| Crystal | Symmetry | System | Functional | Computed band gap [eV] | observed |
|---|---|---|---|---|---|
| Zr<sub>3</sub>Ag<sub>3</sub>Hg<sub>2</sub> | Pmm2 | - | DFT-LDA | 0.00 | - |
| Rb5PI2 | P4/mmm | at 2 GPa | PBE0@PBE | 2.38 | - |
| natrite (Na<sub>2</sub>CO<sub>3</sub>) | - | under biaxial strain of -1.5% in the (001) plane | DFT-LDA | 3.88 | - |
| LiCoPO4 | I-4 | - | LDA+U | 2.96 | LiCoPO4 (Pnma): optical gap 4.6 eV (powder, main absorption edge in diffuse reflectance) |
| In<sub>2</sub>GaP<sub>3</sub> | P3m1 | - | HSE06 hybrid DFT | 1.44 | - |
| PtPdSi | F-43m | - | PW91 | 0.00 | - |
| Sn3SSeTe | P3m1 | - | r2SCAN+rVV10 | 0.36 | - |
| CuAl<sub>5</sub> | P4/mmm | - | r2SCAN meta-GGA | 0.00 | - |
| ZnCdSn<sub>2</sub>O<sub>6</sub> | R3 | - | DFT-LDA | 1.34 | - |
| Al2Se3 | P61 | at 2 GPa | MS2 | 2.55 | Al2Se3 (wurtzite, P63mc) at ambient pressure: band gap 3.1 eV (298 K) |
| La<sub>2</sub>O<sub>3</sub> | P-4m2 | - | HSE06 hybrid DFT | 3.55 | La2O3 (P-3m1): band gap 6.0 eV (indirect, approximate) |
| KLaZr<sub>2</sub>O<sub>6</sub> | I-42m | pressurized to 3 GPa | DFT-LDA | 3.87 | - |
| fluorite-type SrCl<sub>2</sub> | Fm-3m | sheared by +1.5% between the [110] and [001] axes | HSE06@PBE | 6.47 | unstrained SrCl2 (Fm-3m): band gap 7.5 eV (Cl K and L2) |
| CdZnO<sub>2</sub> | P-4m2 | uniaxial [100] strain of -1.5% | TPSS | 0.00 | - |
| seifertite (SiO<sub>2</sub>) | - | - | HSE06 hybrid DFT | 7.84 | SiO2 (phase not stated): band gap 9.0 eV (indirect) |
| HfZr2NbO8 | Pmm2 | -1.5% uniaxial strain along [100] | DFT (PBE) | 0.00 | - |
| Cu3Au-type ZnPt<sub>3</sub> | - | - | DFT (PBE) | 0.00 | - |
| TaNbO<sub>5</sub> | I4mm | - | DFT (PBE) | 1.20 | - |
| RuCoNi | P21/m | +0.5% biaxial strain in the (100) plane | DFT (PBEsol) | 0.00 | - |
| Si<sub>3</sub>GeO<sub>8</sub> | C2 | sheared by +1.12% between the [010] and [001] axes | PBE0@PBE | 7.51 | - |
| HfZr<sub>3</sub>Se<sub>8</sub> | I-42m | - | HSE06@PBE | 1.43 | - |
| cubic RbZnF<sub>3</sub> | - | under biaxial strain of +0.5% in the (111) plane | GW (G0W0@PBE) | 6.79 | - |
| monoclinic Li<sub>2</sub>SO<sub>4</sub> | - | - | DFT (PBEsol) | 6.13 | - |
| Ba<sub>2</sub>SrTi<sub>3</sub>O<sub>9</sub> | P3m1 | - | TPSS | 2.63 | - |
| LiAuSb | F-43m | +1.5% uniaxial strain along [110] | DFT (PBE) | 0.00 | - |
| ZrMo<sub>3</sub>C<sub>2</sub>N<sub>2</sub> | P-3m1 | under biaxial strain of +2% in the (11-20) plane | r2SCAN meta-GGA | 0.00 | - |
| WC<sub>3</sub>O<sub>8</sub> | C2 | pressurized to 8 GPa | DFT (PBE) | 0.00 | - |
| HfZrCrN<sub>3</sub> | P3m1 | +1.5% strain along the [1-100] axis, no transverse cell relaxation | DFT (PBEsol) | 0.00 | - |
| SiGe<sub>5</sub>N<sub>8</sub> | Pm | sheared by +2.25% between the [010] and [001] axes | DFT-LDA | 2.56 | - |
| SbF5 | P63/mmc | - | HSE06@PBE | 6.60 | - |
| InAlPAs | Pmm2 | uniaxial [100] strain of -1% | MS2 | 1.28 | - |
| FeCo<sub>9</sub> | P-6m2 | pressurized to 4.5 GPa | WC | 0.00 | - |